Computed values

| crystal | symmetry | theory | result | lab value |
|---|---|---|---|---|
| scheelite-type YCrO4 | - | r2SCAN+U | bulk modulus 156 GPa | bulk modulus = 151 GPa (powder, XRD in diamond-anvil cell) |
| Cs2AgBiBr6 double perovskite | - | r2SCAN+rVV10 | electrons per atom (filled shells, Bi 6p) 2.1; electrons per atom (filled shells, Br 4p) 5.5; band centre from the valence band top (filled shells, Br 4p) -2.41 eV | - |
| NaLiPr2Te4 | P2/m | r2SCAN+rVV10 | electron density of states mass 0.88 m_e; effective density of conduction states at 300 K 2.1e+19 per cm³; distance to the next conduction band 0.01 eV; hole mass 0.64 m_e; hole density of states mass 1.3 m_e; effective density of valence states at 300 K 3.9e+19 per cm³ | - |
| Au3Sn4 | C2/m | r2SCAN meta-GGA | interband ε2 (0.5 eV) 91; interband ε2 (0.75 eV) 73; interband ε2 (1 eV) 58; interband ε2 (1.25 eV) 44; interband ε2 (1.5 eV) 37; interband ε2 (2 eV) 24 | - |
| La5RhSe4 | I4/mmm | r2SCAN+rVV10 | shear modulus 34.3 GPa; Young's modulus 88.9 GPa; Poisson ratio 0.29; density 6.64 g/cm³; hydrostatic bulk modulus 71.7 GPa; universal anisotropy index 1.6 | - |
| YMg2Pd4Al | R-3m | r2SCAN meta-GGA | elastic constant (C11) 173 GPa; elastic constant (C12) 84.1 GPa; elastic constant (C13) 79.9 GPa; elastic constant (C33) 126 GPa; elastic constant (C44) 25.8 GPa; elastic constant (C14) -10.3 GPa | - |
| RbTaTeO6 | P-31c | r2SCAN meta-GGA | distance to the next valence band 0.00 eV | - |
| FeRuRh2Ir4 | P4/mmm | r2SCAN meta-GGA | mean Bader basin volume (Fe) 9.3 Å³; mean Bader basin volume (Ru) 13.4 Å³; mean Bader basin volume (Rh) 13.0 Å³; mean Bader basin volume (Ir) 15.4 Å³ | - |
| SrY2GeN4 | Cmcm | r2SCAN meta-GGA | mean Bader basin volume (Sr) 17.4 Å³; mean Bader basin volume (Y) 12.9 Å³; mean Bader basin volume (Ge) 9.5 Å³; mean Bader basin volume (N) 16.5 Å³ | - |
| V5Ru6Ga | Cmmm | r2SCAN + SOC | magnetic anisotropy constant 0.011 MJ/m³; magnetic anisotropy energy 0.0028 meV per magnetic atom; spin magnetisation 0.22 T | - |
| HfZrZn2 | P4/mmm | r2SCAN meta-GGA | quadrupole coupling size (Zr) 0.842 MHz; highest NQR line (Zr) 0.253 MHz; field gradient Vzz (Zn) -0.10 ×10²¹ V/m²; field gradient's asymmetry (Zn) 0.64; quadrupole coupling size (Zn) 0.296 MHz; highest NQR line (Zn) 0.083 MHz | - |
| Cs2TlWCl6 | Fm-3m | r2SCAN+U+rVV10 | distance to the next valence band of its spin 0.00 eV | - |